Simulation summary

HfPS (P4/nmm); MACE-MPA-0 (machine-learned potential); frequency of the lowest Γ-point optical mode (negative values denote imaginary frequencies): 49.53 cm-1
CdIrF6 (R-3); SevenNet-l3i5 (machine-learned potential); frequency of the lowest Γ-point optical mode (negative values denote imaginary frequencies): 79.17 cm-1
SnMnAg2Se4 (I-42m); SevenNet-l3i5 (machine-learned potential); frequency of the lowest Γ-point optical mode (negative values denote imaginary frequencies): 34.33 cm-1
ZnSbInS4 (Imma); PET-MAD-S 1.6+D3(BJ) (machine-learned potential); frequency of the lowest Γ-point optical mode (negative values denote imaginary frequencies): 27.62 cm-1; Tr(κ_L)/3 at 300 K: 2.173 W/(m K); average lattice thermal conductivity of the isotopically pure crystal at 300 K: 2.178 W/(m K)
ordered Zr0.5Ti0.5Fe (P4/mmm); r2SCAN meta-GGA; frequency of the lowest Γ-point optical mode (negative values denote imaginary frequencies): 127.9 cm-1
AgHS (Aem2), -0.75% biaxial strain in the (100) plane; r²SCAN+D3(BJ) (remark: doubtful: it relaxed to a cell whose proportions differ from the given one's by over 8%); frequency of the lowest Γ-point optical mode (negative values denote imaginary frequencies): 49.66 cm-1
InAl3P3Bi (P3m1), pressurized to 1.5 GPa; r2SCAN meta-GGA; frequency of the lowest Γ-point optical mode (negative values denote imaginary frequencies): 39.01 cm-1
TiVW2 (F-43m); HSE06 hybrid DFT; frequency of the lowest Γ-point optical mode (negative values denote imaginary frequencies): 169.8 cm-1
Ca2Cd2AsS2Cl (Imm2); PET-MAD-S 1.6 (machine-learned potential); frequency of the lowest Γ-point optical mode (negative values denote imaginary frequencies): -28.66 cm-1
VWCo2Sb2 (P-4m2); MACE-MPA-0 (machine-learned potential); frequency of the lowest Γ-point optical mode (negative values denote imaginary frequencies): 77.62 cm-1
MoZnN2 (P63mc), +3% (10-10) biaxial strain, out-of-plane dimension fixed; DFT (PBEsol); frequency of the lowest Γ-point optical mode (negative values denote imaginary frequencies): 51.30 cm-1
KSrP (F-43m); PET-OMat-S (machine-learned potential); frequency of the lowest Γ-point optical mode (negative values denote imaginary frequencies): 128.7 cm-1; Tr(κ_L)/3 at 300 K: 2.960 W/(m K); average lattice thermal conductivity of the isotopically pure crystal at 300 K: 2.970 W/(m K)
Al2O3 (aluminum oxide) (C2/m); DFT (PBEsol); frequency of the lowest Γ-point optical mode (negative values denote imaginary frequencies): 63.76 cm-1; average high-frequency dielectric constant: 3.278; mean long-wavelength refractive index: 1.810 [experimental value: Al2O3 (phase not stated): electronic permittivity = 3.1, refractive index = 1.76 (at 760 nm)]
infinite-layer NiLaO2, -2.4% (001) biaxial strain; PET-OMat-S (machine-learned potential); frequency of the lowest Γ-point optical mode (negative values denote imaginary frequencies): -98.92 cm-1
ZnSiAs2 (R3m); r2SCAN meta-GGA (remark: metallic, and in good metals electrons carry most of the heat; the lattice part leaves out scattering by electrons, so may be too high); frequency of the lowest Γ-point optical mode (negative values denote imaginary frequencies): 67.34 cm-1; Tr(κ_L)/3 at 300 K: 18.23 W/(m K); lattice contribution to the thermal conductivity normal to the c axis at 300 K: 20.56 W/(m K); phonon thermal conductivity along the c-axis at 300 K: 13.58 W/(m K); average lattice thermal conductivity of the isotopically pure crystal at 300 K: 18.64 W/(m K) [experimental value: ZnSiAs2 (I-42d): thermal conductivity = 14 W/(m K) (300 K), thermal conductivity = 0.14 W/(cm K), or 14 W/(m K) (300 K)]
Nb2TiSi2C5 (R3m); PET-OMat-S (machine-learned potential); frequency of the lowest Γ-point optical mode (negative values denote imaginary frequencies): 60.54 cm-1
Sr2RuGa (R3m), at 4.5 GPa; rev-vdW-DF2; frequency of the lowest Γ-point optical mode (negative values denote imaginary frequencies): 88.27 cm-1
Ga2NP (Pmm2); DFT (PBEsol); frequency of the lowest Γ-point optical mode (negative values denote imaginary frequencies): 77.58 cm-1
AlB3As4 (R3m); PET-MAD-S 1.6 (machine-learned potential); frequency of the lowest Γ-point optical mode (negative values denote imaginary frequencies): 76.22 cm-1
Zr2HfY (P4/mmm); DFT (PBEsol); frequency of the lowest Γ-point optical mode (negative values denote imaginary frequencies): 83.03 cm-1
CuCsSe (Cmcm); MACE-MPA-0+D3(BJ) (machine-learned potential); frequency of the lowest Γ-point optical mode (negative values denote imaginary frequencies): 23.18 cm-1
Pt3HfS8 (P-3m1), +3% (0001) biaxial strain, out-of-plane dimension fixed; HSE06+D3(BJ); frequency of the lowest Γ-point optical mode (negative values denote imaginary frequencies): 23.54 cm-1
SiGeN2O (P1), -0.75% (001) biaxial strain; PET-OMat-S (machine-learned potential); frequency of the lowest Γ-point optical mode (negative values denote imaginary frequencies): 145.8 cm-1
Fr2NaGaCl5F (I4mm), +5.4% shear strain between [110] and [001]; DFT (PBEsol); frequency of the lowest Γ-point optical mode (negative values denote imaginary frequencies): 22.38 cm-1; average high-frequency dielectric constant: 3.076; mean long-wavelength refractive index: 1.754